{"compound": "Fe1 Na4 Ni3 O8", "space_group": "C2/m", "method": "PBE+U", "atomic volume [Å³/atom]": 10.5}
{"compound": "Ag1 Cl4 In1", "space_group": "C2/m", "system": "+1.5% biaxial strain in the (100) plane", "method": "PBE+D3(BJ)", "static εr": 7.5}
{"compound": "LuInTa2O8", "space_group": "P2", "system": "-1.5% biaxial strain in the (001) plane", "method": "r²SCAN", "atomic volume [Å³/atom]": 12.1}
{"compound": "hexagonal gallium(III) phosphide", "method": "PW91", "atomic volume [Å³/atom]": 21.2, "experiment": "GaP (F-43m): volume = 20.24 Å³/atom (diffraction)"}
{"compound": "Ag1 F1 Lu1 P1", "space_group": "R3m", "system": "at 8 GPa", "method": "PBE+D3(BJ)", "volume change [%]": -7.019}
{"compound": "N2 Nb1 Zr1", "space_group": "Imma", "method": "GGA-PBE", "electronic DOS in a window of about ±0.4 eV centered on the Fermi energy [states/eV per atom]": 0.390}
{"compound": "Rb8GaNbO8", "space_group": "C2/m", "method": "GGA-PBE", "average nearest-neighbor distance at the 4-coordinate Rb site [Å]": 2.841}
{"compound": "As2 In7 N5", "space_group": "R3m", "method": "GGA-PBE", "calculated band gap [eV]": 0.00}